Calculated properties

DFT-LDA predicts that Ne in Fm-3m has a computed E<sub>g</sub> of 11.6 eV. When Ne (Fm-3m) is measured, the band gap is 21.58 eV (at an unstated temperature, by optical transmission, on a film).
r²SCAN+D3(BJ) gives C6H7IO3 in P1 an atomic volume of 11 Å³ per atom.
HSE06 hybrid DFT gives In<sub>2</sub>MgSe<sub>2</sub>Te<sub>2</sub> in C2 a computed E<sub>g</sub> of 1.9 eV.
PET-MAD-S 1.6 (machine-learned potential) predicts that SnGeSeTe in R3m has an atomic volume of 29 Å³ per atom.
DFT (PBEsol) gives MgPd3Cu2 in P-3m1 a formation energy of -0.4 eV/atom.
SCAN+rVV10 predicts that GeNi in P2<sub>1</sub>3 has an atomic volume of 12 Å³ per atom. In the lab, GeNi (Pnma) shows a volume of 13.40 Å³/atom (diffraction).
PET-MAD-S 1.6 (machine-learned potential) gives Cu<sub>2</sub>GeMgSe<sub>4</sub> in I-42m an incompressibility of 59 GPa.
HSE06 hybrid DFT gives BaGe<sub>2</sub>O<sub>6</sub>Zn in R-3 a computed E<sub>g</sub> of 4.6 eV.
rev-vdW-DF2 predicts that F<sub>5</sub>Nb in P4/n (6 GPa) has an atomic volume of 12 Å³ per atom. As measured, F5Nb (C2/m) at ambient pressure has a volume of 14.72 Å³/atom (diffraction).
PET-MAD-S 1.6 (machine-learned potential) predicts that Ag<sub>2</sub>KRbTe<sub>2</sub> in P-3m1 has a formation energy of -0.8 eV/atom.
DFT-LDA gives Cu<sub>3</sub>GePd<sub>4</sub> in I4/mmm (+2.4% (001) biaxial strain) an electronic DOS in a window of about ±0.2 eV centered on the Fermi energy of 0.334 states/eV per atom.
DFT-LDA predicts that As<sub>2</sub>Co<sub>2</sub>Y in I4/mmm has an atomic volume of 15 Å³ per atom.
MS0 predicts that AsP<sub>3</sub>Sc<sub>8</sub>Te<sub>4</sub> in R-3m (remark: doubtful: it includes the strain energy of another functional's geometry) has a formation energy of -1.4 eV/atom.
PET-MAD-S 1.6 (machine-learned potential) predicts that Cd<sub>3</sub>S<sub>3</sub>SeSn in P4/mmm has an elastic constant C<sub>44</sub> of 25.87 GPa, a Poisson's ratio from the Hill-averaged bulk and shear moduli of 0.299, a polycrystalline longitudinal elastic wave velocity v<sub>l</sub> of 4.219 km s⁻¹, an isotropic aggregate V<sub>S</sub> of 2.259 km s⁻¹ and a Debye temperature derived from elastic moduli of 269.0 K.
DFT (PBEsol) gives CoMnSnTi in F-43m (remark: without LO-TO splitting) a highest Γ-point phonon frequency of 267 cm^-1.
r2SCAN meta-GGA predicts that F<sub>6</sub>HgRb<sub>2</sub> in Fm-3m (-1.6% axial strain in the [001] direction) (remark: doubtful: the average over energy may be far from the value at the Fermi level itself, and can even change the other way) has an electronic DOS in a window of about ±0.2 eV centered on the Fermi energy of 0.952 states/eV per atom.